Computed values

- Li₂AgF₃ (P-3m1), 1.5 GPa: DFT-LDA 50th-percentile optical transition energy 8.356 eV
- Pd4Ir4Si3Ge (I4mm): HSE06 hybrid DFT density of states within about 0.4 eV of the Fermi energy 0.336 states/eV per atom
- Y₂Nb₂SiO₉ (C2/m), in the unit cell of La₂Nb₂SiO₉: DFT (PBEsol) ⟨d_NN⟩ 1.883 Å, mean first-shell distance at the Y site 2.522 Å
- Cr₂PdB₂ (Immm): HSE06 hybrid DFT (remark: not the ground state; doubtful) density of states within about 0.2 eV of the Fermi energy 0.343 states/eV per atom
- HfSnPt₂Se₈ (P2/m): r2SCAN+rVV10 lattice parameter a 6.391 Å, unit-cell edge length b 3.762 Å, c lattice constant 11.88 Å, volumetric mass density 7.666 g cm⁻³, ⟨d_NN⟩ 2.560 Å, angle β between the conventional lattice vectors a and c 90.00 °
- NbMo₂Mn₆Si₃ (C2/m): r2SCAN meta-GGA density of states within about 0.4 eV of the Fermi energy 0.702 states/eV per atom
- beta-plumbous oxide, 3 GPa: v2-sregTM hole conductivity effective mass (directional harmonic mean) 1.783 m0
- CrRhAu (P4/nmm): rMS-RPBEl (remark: not the ground state; doubtful) density of states within about 0.2 eV of the Fermi energy 0.969 states/eV per atom
- IrPt₂AgO₆ (R3): r2SCAN meta-GGA volumetric mass density 11.10 g cm⁻³, ⟨d_NN⟩ 2.036 Å, lattice parameter a 5.369 Å, c lattice constant 14.14 Å, mean first-shell distance at the Pt site 2.053 Å
- face-centered cubic xenon: sX-LDA CBM effective mass 0.40 m0
- Sr6TaS8 (Fm-3m): LAK calculated band gap 0.00 eV
- Hf2ZrVN4 (Pmmm), at 12 GPa: HISS volume 10.8 Å³/atom
- KCoO₂ (P6₃/mmc): DSH calculated band gap 5.72 eV
- Mn3CoPt4 (C2/m): DFT (PBEsol) (remark: not the ground state) average distance from the Mn site to its 12 nearest neighbors 2.702 Å
- Ru₂Nb₂C₃ (C2/m): r2SCAN meta-GGA volume 11.9 Å³/atom
- Li₂TlAsS₄ (I-42m), (100) plane strained biaxially by +1%: DD-r2SCANH calculated direct gap E_g,dir 2.946 eV, 50th-percentile optical transition energy 7.155 eV
- Nd₂Ru₂Al (Immm), 5 GPa: DFT (PBEsol) net magnetization 1.24 μB/atom
- Ni₃Ir₂PtCu₉ (Cm): r2SCAN meta-GGA (remark: doubtful) volume 12.2 Å³/atom
- C₈H₉ClN₂O₃ (P-1): SCAN+rVV10 calculated direct gap E_g,dir 3.566 eV
- 6H-carborundum, shear strain of +5.4% between the [11-20] and [1-100] directions: TM hole conductivity effective mass (directional harmonic mean) 0.646 m0, energy relative to the unstrained structure 17.80 meV/atom, σ_shear 10.30 GPa; vs expt.: unstrained SiC (6H, P63mc): hole mass = 1 m_e (single overall value)
- Ru5Al6 (Immm): PET-OMat-S (machine-learned potential) ΔE_f -0.57 eV per atom
- UPSe (P4/nmm), +2.4% strain applied along the [001] axis: r2SCAN meta-GGA density of states within about 0.2 eV of the Fermi energy 0.829 states/eV per atom, spin polarisation in the vicinity of the Fermi level 84.50 %, maximum local spin moment 2.429 μB, energy relative to the unstrained structure 2.706 meV/atom, uniaxial stress σ (positive in tension) 1.713 GPa; vs expt.: unstrained UPSe (P4/nmm): ordered moment = 1.35 μB (for U, 4 K, neutron powder diffraction)
- PbSi₃C₂Ge₂ (P-4m2), in the unit cell of SnSi₃C₂Ge₂: mTASK density of states within about 0.2 eV of the Fermi energy 0.148 states/eV per atom
- Pt3AuSb8 (R-3): BEEF-vdW density of states within about 0.4 eV of the Fermi energy 0.317 states/eV per atom
- Ba4SbAsBr2 (I-4m2), on the lattice of Sr4SbAsBr2: r2SCAN meta-GGA ⟨d_NN⟩ 3.195 Å, average distance from the Ba site to its 6 nearest neighbors 3.270 Å
- SrBi₂Se₆ (P-31m): SevenNet-0 (machine-learned potential) (remark: without LO-TO splitting) highest optical phonon frequency at Γ 154 cm^-1
- TaWV2S8 (Pmm2), spins ferromagnetic: BEEF-vdW density of states within about 0.4 eV of the Fermi energy 0.436 states/eV per atom, spin polarisation in the vicinity of the Fermi level -10.76 %, maximum local spin moment 1.102 μB
- La₂CuN₃ (Immm), (100)-plane biaxial strain: +2.4%, cell clamped out of plane: r2SCAN meta-GGA (remark: doubtful) density of states within about 0.2 eV of the Fermi energy 0.529 states/eV per atom, spin polarisation in the vicinity of the Fermi level -49.36 %
- LuInAl₂O₆ (P4/mmm), in the unit cell of LuBiAl₂O₆: r2SCAN meta-GGA ⟨d_NN⟩ 2.006 Å, average distance from the In site to its 12 nearest neighbors 2.627 Å
- MnCo₃Ga₂ (P-3m1): DFT-LDA net magnetization 0.72 μB/atom
- tetragonal CsO2 (I4/mmm): LAK ⟨v_F⟩ 0.952 10⁵ m/s
- WNb₂S₄Se₂ (P3m1), (0001) plane strained biaxially by +4.5%: mBEEF density of states within about 0.2 eV of the Fermi energy 0.724 states/eV per atom